NaYSeTe (space group I2_12_12_1), (001)-plane biaxial strain: -0.8% / HSEsol / calculated minimum direct band gap 3.208 eV
anticotunnite Li2O, +0.5% strain applied along the [010] axis / GGA-PBEsol / calculated minimum direct band gap 5.616 eV
RbAgTe (space group P-6m2) / r2SCANh / calculated minimum direct band gap 1.402 eV
fluorite CaF2, -2.25% strain applied along the [111] axis / HSE12s / calculated minimum direct band gap 10.24 eV; vs observed: unstrained CaF2 (Fm-3m): smallest direct gap = 12.1 eV (far-UV reflectance)
ordered Si0.5Sn0.5 (space group Cm), at 1.5 gigapascals / HSEsol (remark: doubtful) / calculated minimum direct band gap 0.491 eV
tetragonal scheelite BiVO4 (space group I4_1/a), -1% strain applied along the [001] axis / evGW0@r2SCAN / calculated minimum direct band gap 3.813 eV
ClF3 (space group Cmc2_1) / HSE06+D3(BJ) / calculated minimum direct band gap 4.760 eV
NbIrSn (space group F-43m), +1.6% biaxial strain in the (001) plane, other dimensions held / DD-r2SCANH / calculated minimum direct band gap 1.504 eV
RbICl2 (space group P6_3/mmc) / DD-r2SCANH / calculated minimum direct band gap 5.457 eV
B2AsSb (space group R3m), lattice fixed to that of B2PSb / GW (G0W0@HSE06) / calculated minimum direct band gap 2.378 eV
Mg2BN2Cl (space group C2/c) / PBEsol0 / calculated minimum direct band gap 5.929 eV
Si3CO8 (space group C2) / HSE / calculated minimum direct band gap 7.957 eV